Simulation summary

crystal & symmetry & system & expt. & theory & remark & result \\
\hline
Pb₂SnCGe₂ & P3m1, #156 & - & - & rev-vdW-DF2 & doubtful: it includes the strain energy of another functional's geometry & enthalpy of formation 0.66 eV/atom \\
hcp Re & P63/mmc & - & volume = 14.71 Å³/atom (diffraction) & rev-vdW-DF2 & - & volume 14.7 A^3/atom \\
Ga₂Cd₃Pt₃ & Pmm2, #25 & +0.8% strain applied along the [001] axis & - & DFT (PBE) & - & cell parameter a 4.181 Å; b-axis length 7.252 Å; theoretical density 11.86 g/cm³; mean distance to the closest neighbouring atom 2.626 Å; minimum first-shell distance around Ga 2.430 Å; longest center-to-vertex distance in the Ga coordination polyhedron 2.931 Å \\
nickel oxide (NiO) & - & free-standing 2D crystal, -0.75% in-plane biaxial strain & - & DFT (PBEsol) & - & electronic DOS in a window of about ±0.2 eV centered on the Fermi energy 0.710 states/eV per atom; spin polarisation of the electronic states near the Fermi level -34.37 %; largest atomic spin magnetic moment 0.830 Bohr magnetons; E_strain 3.225 meV/atom; avg. in-plane σ2D (tension > 0) -1.804 N/m \\
niobium diantimonide (NbSb₂) & C2/m, #12 & -1.6% (010) biaxial strain & - & r2SCAN meta-GGA & - & electronic DOS in a window of about ±0.2 eV centered on the Fermi energy 0.140 states/eV per atom; E_strain 8.651 meV/atom; average in-plane stress (σxx + σyy)/2 (tensile > 0) -3.720 GPa \\
Co₇Rh₃ & P3m1, #156 & +1% (0001) biaxial strain & - & DFT-LDA & - & net magnetic moment μ 1.20 μB/atom \\
In3GaO6 & R3 & +2.4% biaxial strain in the (0001) plane & - & DFT (PBE) & - & volume 12.7 A^3/atom \\
SnCsIBr₂ & P4/mmm, #123 & - & - & r2SCAN meta-GGA & - & cell parameter a 5.846 Å; c lattice constant 6.258 Å; theoretical density 4.179 g/cm³; mean distance to the closest neighbouring atom 3.206 Å; minimum first-shell distance around Sn 2.923 Å; longest center-to-vertex distance in the Sn coordination polyhedron 3.129 Å \\
Cu₃LiO₂ & R-3m, #166 & - & - & DFT (PBEsol) & - & hole effective mass mh* harmonically averaged over directions 0.497 m_e; G_VRH 8.63 GPa; isotropic Young's modulus in the Voigt–Reuss–Hill (VRH) scheme 25.13 GPa; C11 110.3 GPa; C12 98.31 GPa \\
CuCo3 & Cmmm & - & - & WC & - & net magnetic moment μ 1.24 μB/atom \\
ZrTiO4 & P-4m2 & at 4 GPa & - & DFT (PBE) & - & volume 10.6 A^3/atom \\
costibite cobalt antimony sulfide & - & at p = 2.5 GPa & CoSbS (Pmn21) at ambient pressure: volume = 17.15 Å³/atom (diffraction) & DFT (PBEsol) & - & volume 16.2 A^3/atom \\